Simulation summary

When GeGaSbS₄ (space group I-4m2, tetragonal) is calculated with RPBE, the computed band gap Eg is 0.00 eV.

When ordered Ba₀.₅Sr₀.₅Zr₀.₅Ti₀.₅O₃ (space group Pmm2, orthorhombic) (uniaxially strained by +1.5% along [001]) is calculated with GW (G0W0@PBEsol), the computed band gap Eg is 4.16 eV.

We ran GGA-PBE on AlNiCoFe (space group P4mm, tetragonal) and found that its computed band gap Eg is 0.00 eV.

We ran GGA-PBEsol on Al₂Mo₃Ti₃C₄ (space group P3m1, trigonal) (under biaxial strain of -2% in the (10-10) plane) and found that its computed band gap Eg is 0.00 eV.

We ran HSE06@PBE on Al₆P₄SbAs (space group Cm, monoclinic) and found that its computed band gap Eg is 1.75 eV.

We ran GGA-PBEsol on ordered ZnS₀.₅Te₀.₅ (space group Cm, monoclinic) and found that its computed band gap Eg is 0.47 eV. When ZnS0.5Te0.5 (alloy) is measured, the band gap is 2.36 eV.

We ran HSE06@PBE on ordered CdS₀.₅Se₀.₂₅Te₀.₂₅ (space group Cm, monoclinic) (uniaxially strained by +1.5% along [010]) and found that its computed band gap Eg is 1.29 eV.

When VTaO₅ (space group Pmc2₁, orthorhombic) is calculated with LAK, the computed band gap Eg is 1.24 eV.

When AlGaSe₃ (space group Cm, monoclinic) is calculated with HSE06@PBE, the computed band gap Eg is 1.38 eV.

We ran vdW-DF-cx on InB3N4 (space group Pm) and found that its computed band gap Eg is 0.00 eV.

We ran GGA-PBEsol on Pt4Bi7Sb (space group R3) (-0.8% biaxial strain in the (0001) plane) and found that its computed band gap Eg is 0.00 eV.

When InLiS₂ (space group Pmmm, orthorhombic) is calculated with HSE06@PBE (remark: doubtful: the step to a band edge, which was taken from another method's bands, may not hold here), the computed band gap Eg is 0.96 eV. Measurements on InLiS2 (orthorhombic, Pna21) find a band gap of 3.57 eV (direct).

When Ta₂O₅ (space group Cmmm, orthorhombic) (under biaxial strain of -2% in the (100) plane) is calculated with HSE06@PBE, the computed band gap Eg is 3.94 eV. In experiments on unstrained Ta2O5 (phase not stated), the band gap is 4.1 eV (approximate value).

We ran r²SCAN on Ir2RuCuAl8 (space group Cmmm) and found that its computed band gap Eg is 0.00 eV.

When AgBa₂Sb (space group Fm-3m, cubic) is calculated with GGA-PBE, the computed band gap Eg is 0.26 eV.

When HgPbSeTe (space group R3m, rhombohedral) (under 0.5 GPa) is calculated with GGA-PBEsol, the computed band gap Eg is 0.00 eV.

We ran r²SCAN on ordered Ge₀.₅Si₃Sn₀.₅C₃ (space group R3m, rhombohedral) (uniaxially strained by +2% along [11-20]) and found that its computed band gap Eg is 0.00 eV.

When Y2O3 (space group R-3c) is calculated with PBE0@PBE, the computed band gap Eg is 6.87 eV. Experimentally, Y2O3 (bixbyite, Ia-3) has a band gap of 5.5 eV.

We ran HSE06@PBE on Hf3SiO8 (space group Immm) (-2.25% biaxial strain in the (100) plane, other dimensions held) and found that its computed band gap Eg is 4.71 eV.

When SnO (space group Cmce, orthorhombic) is calculated with PBE0, the computed band gap Eg is 2.81 eV. As measured, SnO (P4/nmm) has a band gap of 0.7 eV (indirect, optical absorption).

We ran PBE0@PBE on ordered Ga₀.₇₅Al₀.₂₅N (space group Pm, monoclinic) (under biaxial strain of -2% in the (001) plane) and found that its computed band gap Eg is 4.31 eV. Experiment gives Ga0.75Al0.25N (alloy, amorphous) an optical gap of 4.1 eV (film, from transmission cutoff near 300 nm, UV-visible transmission).

When ordered In₀.₆Ga₀.₄P₀.₄As₀.₆ (space group R3m, rhombohedral) (under 2 GPa) is calculated with PBE0, the computed band gap Eg is 1.44 eV.

We ran LDA on Ta₃Al₃N₈ (space group P-6, hexagonal) (under 5 GPa) and found that its computed band gap Eg is 0.58 eV.

We ran GW (G0W0@LDA) on ordered In₀.₅Sc₀.₅N (space group P3m1, trigonal) and found that its computed band gap Eg is 2.32 eV.

When MoVNbO₈ (space group Cm, monoclinic) is calculated with r²SCAN, the computed band gap Eg is 1.30 eV.

We ran B3LYP on GaInScN₃ (space group Imm2, orthorhombic) (under biaxial strain of -2.4% in the (001) plane) and found that its computed band gap Eg is 2.64 eV.

We ran GGA-PBEsol on defect chalcopyrite Al₂CdSe₄ and found that its computed band gap Eg is 2.03 eV. Experimentally, it has a band gap of 3.08 eV (13 K, optical energy gap).

When MoTi₃S₇Se (space group P3m1, trigonal) (+3.6% axial strain along [11-20] at fixed cross-section) is calculated with PBE+D3(BJ), the computed band gap Eg is 0.00 eV.

We ran GGA-PBEsol on Ni₃Pt₄Fe (space group P4mm, tetragonal) and found that its computed band gap Eg is 0.00 eV.

We ran SCAN on ordered In₀.₅Ga₀.₅As₀.₅Sb₀.₅ (space group Pm, monoclinic) and found that its computed band gap Eg is 0.00 eV.

We ran vdW-DF-cx on TaScCa₂O₆ (space group P4/mmm, tetragonal) and found that its computed band gap Eg is 1.79 eV.

We ran GGA-PBEsol on BaGa2As2 (space group P21/c) (-1.5% biaxial strain in the (010) plane) and found that its computed band gap Eg is 1.10 eV.